First-principles data

Crystal; Space group; System; experiment; Method; Remark; Calculated energy gap [eV]
rhombohedral lanthanum yttrium nitride LaY4N5; R-3m, no. 166; -; -; HSEsol; -; 0.91
Ni4AlAs3; P-3m1; P-3m1 order with 12% unlike pairs; -; r²SCAN; -; 0.00
hexagonal silver antimonide Ag3Sb; P-6m2, no. 187; biaxially strained by -2% in the (0001) plane; unstrained Ag3Sb (phase not stated): band gap 0 eV (metallic, no gap); LAK; -; 0.00
hexagonal molybdenum vanadium selenide MoVSe4; P-6m2, no. 187; -; -; r²SCAN; -; 0.17
trigonal scandium tantalum niobium nitride Sc2TaNbN4; P3m1, no. 156; -; -; PBE; -; 0.00
trigonal gallium aluminum arsenide Ga2AlAs3; P3m1, no. 156; -; -; PBEsol; -; 0.87
monoclinic CO2; C2/c, no. 15; -; -; PBE; -; 4.97
orthorhombic GeSi2O6; C222, no. 21; biaxially strained by +3% in the (010) plane; -; HSE06@PBE; -; 6.33
tetragonal BaCdAsF; P4/nmm, no. 129; constrained to the BaCdPF lattice; -; r²SCAN; -; 1.38
C15 Laves phase BaPd2; Fd-3m; +0.8% biaxial strain in the (001) plane; -; RPBE; -; 0.00
hcp Cu; P63/mmc; +0.8% biaxial strain in the (0001) plane; unstrained Cu (Fm-3m): band gap 0 eV (a metal, no gap); PBEsol; -; 0.00
trigonal InGa3TeSe3; P3m1, no. 156; biaxially strained by +0.75% in the (0001) plane; -; PBE0; -; 1.64
tetragonal Ge2SiN4; I-42d, no. 122; biaxially strained by -2% in the (001) plane; -; HSE06@PBE; -; 4.37
4H-SiC; P63mc, no. 186; -; band gap 3.23 eV (4H, indirect); PBE0@PBE; -; 3.84
anatase HfO2; I41/amd; -; HfO2 (phase not stated): band gap 5.8 eV (approximate value); PBE+SOC; -; 4.38
SiS2-type BeBr2; -; -3.6% uniaxial deformation along [001], cell otherwise fixed; -; PBE+D3; -; 5.46
monoclinic lead tin oxide Pb3SnO4; Pm, no. 6; biaxially strained by +1% in the (001) plane; -; rev-vdW-DF2; -; 1.64
trigonal Zn2AsBr; P3m1, no. 156; biaxially strained by +3% in the (11-20) plane; -; LDA; -; 0.00
monoclinic FePS3; C2/m, no. 12; biaxially strained by -1.2% in the (001) plane; -; optB88-vdW; not the ground state; 0.15
cubic indium aluminum oxide InAlO3; Pm-3m, no. 221; -; -; PBE; -; 0.00
trigonal gallium aluminum phosphide Ga5AlP6; P31m, no. 157; -; -; HSE06@PBE; -; 2.21
orthorhombic Mo-Co-Pt compound Mo2Co3Pt3; Pmmm, no. 47; -; -; RPBE; -; 0.00
CdHg2Zn3O6; Cm; -; -; RPBE+D3; -; 0.00
rhombohedral strontium aluminum titanium oxide SrAl2TiO6; R32, no. 155; -; -; PBEsol; -; 1.91